First-principles data

[DFT (r2SCAN)] monoclinic zinc metasilicate pyroxene: ΔE_f = -2.46 eV per atom [experimental value: formation enthalpy -2.616 eV/atom (monoclinic, 298 K)]
[r2SCAN+rVV10] Ge3MoSe6 (P1): mean atomic volume = 25.3 A^3/atom
[r2SCAN+rVV10] orthorhombic BeB2C2 (No. 59): mean atomic volume = 7.8 A^3/atom
[r2SCAN+U] orthorhombic chromium(II) orthosilicate (Cr2SiO4) (No. 70): mean atomic volume = 11.0 A^3/atom [experimental value: volume 10.89 Å³/atom (diffraction)]